First-principles data

DFT (r2SCAN) predicts that CsBC (space group P-6m2) has a bulk modulus B0 of 108 GPa. PET-OMat-S (machine-learned potential) predicts that Mg2NiZn intermetallic (space group Fm-3m) has a bulk modulus B0 of 71 GPa. SevenNet-l3i5 (machine-learned potential) predicts that the lithium barium titanium oxide Li2BaTiO4 (space group I-42m) has a bulk modulus B0 of 68 GPa. DFT (r2SCAN) gives the silver copper aluminum sulfide AgCuAl2S4 (space group I-42m) a bulk modulus B0 of 81 GPa. DFT-PBEsol gives the calcium silver sulfide CaAg2S2 (space group P-3m1) a bulk modulus B0 of 71 GPa. DFT-PBEsol predicts that LaPdZn2Al intermetallic (space group Imm2) has a bulk modulus B0 of 88 GPa. PET-MAD-S 1.6 (machine-learned potential) gives Cs4Na4PoTe3 (space group I4mm) a bulk modulus B0 of 15 GPa. PET-OMAD-S (machine-learned potential) gives Al3 N2 P1 (space group P3m1) a bulk modulus B0 of 136 GPa. DFT-PBEsol gives rock-salt BaO (space group Fm-3m) a bulk modulus B0 of 78 GPa. As measured, BaO (Fm-3m) has a bulk modulus of 68.5 GPa. PET-OMAD-S (machine-learned potential) predicts that As1 Ba2 Cs2 Sb1 (space group P4mm) has a bulk modulus B0 of 13 GPa. PET-OMat-S (machine-learned potential) gives AuCu3 intermetallic (space group Pmmm) a bulk modulus B0 of 141 GPa. Experimentally, AuCu3 (Pm-3m) has a bulk modulus of 152 GPa. PET-MAD-S 1.6 (machine-learned potential) gives Ge7 Pb4 Sn1 (space group P3m1) a bulk modulus B0 of 47 GPa. rVV10 gives Ba2 Cl2 Mn1 O2 (space group I4/mmm) (remark: not the ground state) a bulk modulus B0 of 56 GPa. DFT (r2SCAN) gives TaWRu4 intermetallic (space group Cmmm) a bulk modulus B0 of 262 GPa. DFT-PBEsol predicts that the copper arsenide Cu4As (space group I4/m) has a bulk modulus B0 of 144 GPa. DFT-PBEsol predicts that Pd2AgSn intermetallic (space group Fm-3m) has a bulk modulus B0 of 156 GPa.